Experiment gives InN (Fm-3m) a bulk modulus of 170 GPa. DFT (PBE) predicts that B1 indium nitride has a bulk modulus of 159 GPa.
PBE+D3(BJ) predicts that monoclinic MgZnCl4 (P2/m) has a bulk modulus of 24 GPa.
MACE-MPA-0 (machine-learned potential) gives monoclinic WMo5Cr2N8 (Cm) (remark: doubtful) a bulk modulus of 411 GPa.
DFT (PBEsol) gives orthorhombic Ga5P2As2Sb (Imm2) a bulk modulus of 70 GPa.
PET-OMat-S (machine-learned potential) gives orthorhombic W3MoGeSi7 (Amm2) a bulk modulus of 205 GPa.
SevenNet-l3i5 (machine-learned potential) predicts that rhombohedral Fe3AlO6 (R3) has a bulk modulus of 123 GPa.
PET-OMAD-S (machine-learned potential) gives monoclinic HfZr2TiN4 (P2/m) a bulk modulus of 247 GPa.
In experiments on ZrN (Fm-3m), the bulk modulus is 248 GPa. LAK gives rock-salt zirconium nitride a bulk modulus of 249 GPa.
vdW-DF-C09 gives HfNF (F-43m) a bulk modulus of 207 GPa.
SevenNet-l3i5 (machine-learned potential) gives Zn5STe4 (R3m) a bulk modulus of 48 GPa.
Stillinger-Weber (force field) predicts that Hg5S3Se2 (R3m) has a bulk modulus of 61 GPa.
PET-OMat-S (machine-learned potential) predicts that rhombohedral LaCu2Si (R-3m) has a bulk modulus of 85 GPa.
GFN1-xTB (tight binding) predicts that Al4PAs3 (I-42m) has a bulk modulus of 68 GPa.
PET-MAD-S 1.6 (machine-learned potential) predicts that trigonal NbSiC2 (P3m1) has a bulk modulus of 198 GPa.
MACE-MPA-0+D3(BJ) (machine-learned potential) gives InAlO3 (R-3c) a bulk modulus of 189 GPa.
As measured, Si3N4 (Fd-3m) has a bulk modulus of 308 GPa (cubic spinel (gamma), powder, quoted from earlier experiment). DFT (PBE) predicts that gamma-silicon nitride has a bulk modulus of 292 GPa.
PET-OMat-S (machine-learned potential) predicts that trigonal SnGe4C (P3m1) has a bulk modulus of 59 GPa.
MACE-MPA-0 (machine-learned potential) gives β-MgPd3 (Pm-3m) a bulk modulus of 107 GPa.
In the lab, CuAlO2 (R-3m) shows a bulk modulus of 200 GPa (high-pressure X-ray diffraction). MACE-MPA-0 (machine-learned potential) predicts that trigonal copper aluminum oxide (CuAlO2) (P3m1) has a bulk modulus of 91 GPa.
PET-OMAD-S (machine-learned potential) predicts that orthorhombic InGaPSb (Pmm2) has a bulk modulus of 56 GPa.
DFT (PBEsol) predicts that Pb2SSe (P4/mmm) has a bulk modulus of 56 GPa.
PET-OMat-S (machine-learned potential) predicts that monoclinic Mn2AlP (P2_1) has a bulk modulus of 128 GPa.
PBE+D3(BJ) predicts that CsCl-type lithium auride has a bulk modulus of 73 GPa.
Stillinger-Weber (force field) gives Zn6Te5S (P31m) a bulk modulus of 66 GPa.